Crystal	Space group	Functional	Remark	Calculated energy band gap [eV]	experiment
CdZn3Sn4N8	P-4, No. 81	HSE	-	1.01	-
LaWO4	Cmc2_1, No. 36	r²SCAN	-	0.00	-
Zn2SiO4-III	Pnma	HSE	-	4.71	Zn2SiO4 (willemite, R-3): band gap = 5.4 eV
Ba7Ca16CuBr48	Cm	r2SCAN0	-	2.56	-
CaTh(PO4)2	Pmmn, No. 59	HSE	-	7.27	-
Li3AlN2	Ia-3, No. 206	HSE	-	4.15	band gap = 4.4 eV (cubic)
Ni5MnO6	P3112	r2SCAN+U	-	2.45	-
La2YO3TeI	P4/nmm	HSE	-	2.88	-
Cs5Ac5Ta6Nb4O35	P4, No. 75	HSE	-	3.30	-
Ge2Si3	P4_12_12, No. 92	DD-r2SCANH with spin-orbit coupling	-	1.84	-
orthorhombic NdFeO3	-	r2SCAN+U	4f levels left out	2.69	optical gap = 2.06 eV (orthorhombic)
K3TlSnO2F4	Aea2	DD-r2SCANH with spin-orbit coupling	-	5.78	-
Tl2SrTe2	P4/nmm, No. 129	HSE	-	0.38	-
Ba3Sc2Te2O12	Pn-3m, No. 224	HSE	-	4.47	-
Sb2P9	C2/c, No. 15	HSE	-	1.88	-
RbBe2ScAl6V2O18	R-3m, No. 166	HSE	-	4.35	-
Lu2WO6	P2/c, No. 13	HSE	-	4.74	-
Sr24MnNbW6N32	P1, No. 1	r2SCANh	-	1.64	-
Sb2O3(SO4)2	R32, No. 155	HSE	-	4.16	-
BeSi2C2	P3m1, No. 156	HSE06 with spin-orbit coupling	-	0.22	-
Be2TiN2	P6_3/mmc, No. 194	GW (G₀W₀@r2SCAN)	-	1.20	-
Rh2S3	Pbcn	r2SCAN+rVV10	-	0.47	band gap = 0.8 eV (300 K, thermal activation)
rock-salt MgSe	Fm-3m, No. 225	G0W0 with spin-orbit coupling	-	3.42	MgSe (zinc blende, F-43m): band gap = 4.05 eV (300 K)
W12Te2Se11S11	P31m, No. 157	r2SCAN+D4	-	0.65	-
Cs4BaCl6	R-3c, No. 167	r²SCAN	-	5.62	-
NaGdZn6V16O48	C2	HSE	-	3.78	-
LiAsTeO6	P-31c	DD-r2SCANH with spin-orbit coupling	-	6.27	-
LiInO2	Pmm2, No. 25	HSE	-	2.92	LiInO2 (I41/amd): optical gap = 4.0 eV (from a Tauc plot, at an unstated temperature, by diffuse reflectance, on a powder)
Rh3In5Te2	I-43m	GGA-PBEsol	-	0.00	-
VO	Pmmn, No. 59	HSE	-	3.23	-
4H-SiC	P63mc	DD-r2SCANH	-	3.50	band gap = 3.26 eV (4H, below 5 K)
Na3AgMo2O8	R-3m, No. 166	r²SCAN	-	3.10	-